Simulation summary

| crystal | symmetry | case | expt. | functional | remark | result |
|---|---|---|---|---|---|---|
| antiperovskite Sr3PbO | Pm-3m | +1% biaxial strain in the (110) plane | - | PET-OMAD-S (machine-learned potential) | without LO-TO splitting | highest-frequency Γ mode without LO–TO splitting 239 cm⁻¹ |
| MgTe | R-3m | - | MgTe (P63mc): volume 32.42 Å³/atom (diffraction) | r²SCAN+D3(BJ) | - | cell volume per atom 32.8 Å^3/atom |
| Lu2PdAg | P4/mmm | +1.5% uniaxial strain along [110] | - | vdW-DF2 | without LO-TO splitting | highest-frequency Γ mode without LO–TO splitting 111 cm⁻¹ |
| MgCd3Pt4In4 | P-43m | - | - | PBEsol | - | calculated band gap Eg 0.00 eV |
| NbW4VC6 | P-6m2 | - | - | PET-OMat-S (machine-learned potential) | - | c44 187.0 GPa; ν (Hill average) 0.236; longitudinal wave speed cL in a polycrystal 7.125 km s⁻¹; transverse wave speed cT in a polycrystalline solid 4.188 km s⁻¹; Debye temperature derived from elastic moduli 630.1 K |
| Li3PSe4 | I-42m | - | - | SevenNet-0 (machine-learned potential) | - | bulk modulus 23 GPa |
| AgCuTlInTe4 | I-4 | - | - | r2SCAN | - | ρ 6.346 g/cc; mean nearest-neighbor separation 2.675 Å; lattice parameter along the a axis 6.440 Å; c-axis length 12.63 Å; average nearest-neighbor distance at the 4-coordinate Te site 2.776 Å |
| AuAgBi4 | P4/mmm | - | - | optPBE-vdW | - | calculated band gap Eg 0.00 eV |
| ordered BaMg0.5Cd0.5ZnSe3 | C2/m | +0.8% biaxial strain in the (010) plane | - | r2SCAN | - | lattice parameter along the a axis 14.16 Å; b 4.135 Å; c-axis length 10.78 Å; ρ 5.348 g/cc; mean nearest-neighbor separation 2.659 Å; minimum first-shell coordination distance d_min of Zn 2.436 Å |
| AgBi2AsS2 | I-4m2 | at 1 GPa | - | LDA | - | cell volume per atom 25.9 Å^3/atom |
| zinc-blende CdSe | F-43m | -3% biaxial strain in the (110) plane | - | r2SCAN | - | elastic strain energy 12.08 meV per atom; average in-plane stress (tensile positive) -2.196 GPa |
| In2Al5P4As3 | R3m | - | - | r2SCAN | - | calculated band gap Eg 1.09 eV |
| NiWF6 | R-3 | - | - | PBEsol | - | c44 32.72 GPa; maximum local spin moment 1.365 μB; ν (Hill average) 0.216; longitudinal wave speed cL in a polycrystal 3.142 km s⁻¹; transverse wave speed cT in a polycrystalline solid 1.891 km s⁻¹; Debye temperature derived from elastic moduli 265.2 K |
| As2SSe2 | R-3m | -2.25% biaxial strain in the (0001) plane, other dimensions held | - | PBE0-1/3 | - | calculated minimum vertical band gap 1.645 eV |
| Ca5NbO6 | C2/m | - | - | WC | doubtful: a missing or small moment may come from starting with too little spin, or none | D(E) averaged from about 0.4 eV below to about 0.4 eV above EF 0.492 states/eV per atom |
| ZrWN2 | P-6 | - | - | PBEsol | - | cell volume per atom 11.5 Å^3/atom |
| TaCu3Zn2 | P4/mmm | - | - | HSEsol | - | D(E) averaged from about 0.2 eV below to about 0.2 eV above EF 0.314 states/eV per atom |
| NbNiRhAl3 | I4/mmm | - | - | HSE06 | - | D(E) averaged from about 0.4 eV below to about 0.4 eV above EF 0.411 states/eV per atom; frequency of the highest optical mode at Γ in the computed cell 358.9 cm⁻¹; mixing energy relative to NbNi2Al3 and NbRh2Al3 in the P4/mmm structure 42.59 meV per atom |
| Sn5Se7 | C2/m | - | - | LDA | - | D(E) averaged from about 0.4 eV below to about 0.4 eV above EF 0.320 states/eV per atom |
| ZnGa4P4S | R3m | - | - | HSE06 | - | calculated minimum vertical band gap 2.377 eV |
| Sc2O3 | Pbcn | - | Sc2O3 (Ia-3): highest zone-centre phonon 669 cm⁻¹ (powder, Raman) | PBEsol | without LO-TO splitting | highest-frequency Γ mode without LO–TO splitting 633 cm⁻¹ |
| HfTe2 | I4/mmm | - | - | rVV10 | - | ρ 8.825 g/cc; mean nearest-neighbor separation 3.037 Å; lattice parameter along the a axis 4.414 Å; c-axis length 16.75 Å; average nearest-neighbor distance at the 5-coordinate Hf site 3.110 Å |
| TaNb3Mo3Al | R3 | - | - | PET-OMAD-S (machine-learned potential) | - | bulk modulus 185 GPa |
| Y4NbV3Si4 | I-42m | - | - | BEEF-vdW | - | D(E) averaged from about 0.4 eV below to about 0.4 eV above EF 0.845 states/eV per atom; degree of spin polarisation around EF 3.14 %; maximum local spin moment 0.103 μB |
| SrAg2P | I-4m2 | - | - | PBEsol | - | ρλ figure of merit for c-axis transport 15.46 10⁻¹⁶ Ω m² |
| ordered In0.4Al0.6P | I-4m2 | on the lattice of In2Al3As5 | - | r²SCAN0 | - | calculated minimum vertical band gap 2.972 eV |
| AgHg2BS4 | I-4 | - | - | PET-OMat-S (machine-learned potential) | - | arithmetic mean of the Voigt and Reuss shear moduli 18.25 GPa; Young's modulus E in the Hill approximation 49.80 GPa; c11 79.83 GPa; c12 51.65 GPa; c13 51.37 GPa; c33 80.96 GPa |
| HgZn2S3 | Cm | - | - | r²SCAN+D4 | - | cell volume per atom 21.3 Å^3/atom |
| ordered Mg0.5Zn1.5OS | Pmm2 | - | - | HSE06 | - | frequency of the highest optical mode at Γ in the computed cell 566.3 cm⁻¹ |
| Au2In2BiSb | P-4m2 | +3% biaxial strain in the (001) plane | - | r²SCAN+SOC | doubtful | elastic strain energy 13.35 meV per atom |
| Sc2GaAlN4 | P2/m | - | - | PBEsol | - | transverse wave speed cT in a polycrystalline solid 5.155 km s⁻¹; Debye temperature derived from elastic moduli 791.0 K |
| YAgTiS4 | Imma | on the lattice of YAgHfS4 | - | GW (G0W0 from r²SCAN) | - | calculated minimum vertical band gap 1.168 eV |